Computed values

Crystal & Symmetry & Case & Theory & Result & measured \\
\hline
NbSnS4 & P2/m & -0.75% uniaxial strain along [010] & PBE+D3(BJ) & longest S bond length in the first coordination shell 2.633 angstrom; average lateral strain 0.170 % & - \\
NbN & Fm-3m & - & PBE & cell volume per atom 10.8 Å^3/atom & volume 10.57 Å³/atom (diffraction) \\